Simulation summary

According to TPSS, MnCu3Zn4 (P4/mmm) has a density of electronic states g(E) within roughly 0.2 eV on either side of the Fermi level of 0.573 states/eV per atom, a spin polarisation near the Fermi level of -7.26 % and a largest on-site spin moment of 0.540 μ_B.
At the LDA level, Al₂Mo₅ (R3̄m) shows a density of electronic states g(E) within roughly 0.2 eV on either side of the Fermi level of 0.901 states/eV per atom.
At the PBEsol level, Zn₃Sn₃Se₂Te₄ (C2/m) shows a mass density of 6.714 g/cm^3, an average nearest-neighbor distance of 2.815 Å, a unit cell dimension a of 18.05 Å, a b-axis lattice constant of 4.141 Å, a unit cell dimension c of 8.332 Å and a β (conventional cell) of 104.2 °.
At the SevenNet-l3i5 (machine-learned potential) level, Pb₂ZrSnO₆ (Pm) (-0.75% isotropic strain within the (001) plane) shows a V/N of 14.7 Å^3/atom.
At the r2SCAN level, CuZnO₂ (P3m1) shows a unit cell dimension a of 3.193 Å, a unit cell dimension c of 5.257 Å, a mass density of 5.758 g/cm^3 and an average nearest-neighbor distance of 1.943 Å.
According to PBEsol, In₂O (Imma) has a density of electronic states g(E) within roughly 0.2 eV on either side of the Fermi level of 0.296 states/eV per atom.
At the MACE-MPA-0 (machine-learned potential) level, Na₂PtO₃ (C2/m) shows a V/N of 11.8 Å^3/atom. Measurements on Na2PtO3 (C2/c) find a volume of 11.23 Å³/atom (diffraction).
According to r2SCAN, Ge (P4₃2₁2) (-1.5% isotropic strain within the (100) plane) has a V/N of 20.3 Å^3/atom. In experiments on unstrained Ge (P43212), the volume is 20.45 Å³/atom (diffraction).